Simulation summary

C-type thulium disilicate; DFT (r2SCAN); V/N 13 A^3/atom [expt.: volume = 12.69 Å³/atom (293 K, diffraction)]
CdMg$_{3}$S$_{4}$ (P$\bar{4}$3m); the study of doping limits (r2SCAN, against HSE06's band edges); p-type doping limit relative to the valence band maximum 0.42 eV; E$_{CBM}$ − E$_{pin}$ for n-type doping -0.16 eV
Al$_{2}$Pt$_{3}$Nd(20$\bar{2}$1) surface (P6/mmm); DFT (r2SCAN); vacuum work function 4.0 eV
Cu2CdSiS4 (I-42m), (001) surface; DFT (r2SCAN); IP 5.1 eV
Zr$_{12}$Si$_{3}$O$_{32}$PF (P1), spin-unpolarized; DFT (r2SCAN); V/N 11 A^3/atom
Ru$_{6}$Ba$_{4}$O$_{19}$ (I23); DFT (r2SCAN); formation energy per atom -1.8 eV/atom
Nb3WSe8 (Cm), neutral Se vacancy, Se-rich; r2SCAN+rVV10; formation energy E$_{f}$ 2.5 eV
K$_{2}$PdBr$_{4}$ (potassium tetrabromopalladate(II)) (P4/mmm); r2SCAN+rVV10; B$_{0}$ 15 GPa
NiAg$_{2}$GeO$_{4}$ (P2/m); r2SCAN+U; G-modulus 47 GPa; E-modulus 129 GPa
half-Heusler MgLiAs; DFT (r2SCAN); V/N 19 A^3/atom
BiInO$_{3}$ (bismuth indate) (Pna2$_{1}$); derived from a search for surface states (r2SCAN) (remark: may differ on a face or cut of like energy; a learned potential puts a cut that couldn't be used 0.13 J/m² lower); semi-local surface gap normalised to the bulk value, E$_{g}$,surf/E$_{g}$,bulk 87 %
Al$_{10}$Mn$_{3}$(10$\bar{1}$2) surface (P6$_{3}$/mmc); DFT (r2SCAN); γ$_{surf}$ 1.5 J/m²
GaZnAgSe$_{3}$ (I$\bar{4}$2d); r2SCAN+rVV10; density ρ 5.59 g/cc; decomposition energy (negative if stable) 15 meV/atom; energy of cohesion 3.27 eV/atom
BiAsO4 (I41/amd); derived from HSE06, and from the study of self-trapping (r2SCAN, with the carrier's self-interaction removed), with any spin-orbit correction; calculated bandgap with any SOC correction, minus the depth of the hole polaron level 2.96 eV
Cu$_{7}$Ge(0001) surface (P$\bar{6}$m2); DFT (r2SCAN) (remark: on the Cu side of (0001), next to Cu); dissociative adsorption barrier of gas-phase H$_{2}$ (r2SCAN) 0.44 eV; r2SCAN transition-state energy for H$_{2}$ dissociation 0.44 eV; energy of dissociatively adsorbed H$_{2}$ with adjacent fragments, using the r²SCAN functional -0.33 eV
W$_{2}$ZnLi$_{2}$O$_{8}$ (P$\bar{1}$); r2SCAN+U; G-modulus 57 GPa; E-modulus 148 GPa
Ir$_{2}$CsO$_{6}$ (Fd$\bar{3}$m); DFT-PBEsol; V/N 14 A^3/atom
As4Se4 (P21/c), (10-2) surface; r2SCAN+rVV10; γ$_{surf}$ 0.2 J/m²
CdPdGd (P$\bar{6}$2m); DFT (r2SCAN); density ρ 9.48 g/cc; decomposition energy (negative if stable) -8 meV/atom; energy of cohesion 3.75 eV/atom; density of states at the Fermi level 0.60 per eV per atom
InAsSe (Pnma); DD-RSH-CAM with spin-orbit coupling; calculated DD-RSH-CAM direct–fundamental gap difference E$_{g}$,dir − E$_{g}$ 0.01 eV
ScMg3Au2 (Pmc21); DFT (r2SCAN); V/N 20 A^3/atom
Sr2Ga2O5 (Ima2), (010) surface; band alignment in G0W0 (on r2SCAN's bands); G₀W₀ ionisation potential (IP) 7.69 eV; EA (G0W0) 3.53 eV
W$_{2}$V$_{2}$TaSi$_{10}$ (I4/mmm); DFT (r2SCAN); V/N 13 A^3/atom
Sc$_{3}$RbSe$_{4}$ (P6$_{3}$/mmc); r2SCAN+rVV10; density ρ 4.76 g/cc; decomposition energy (negative if stable) 17 meV/atom; energy of cohesion 4.88 eV/atom; density of states at the Fermi level 0.46 per eV per atom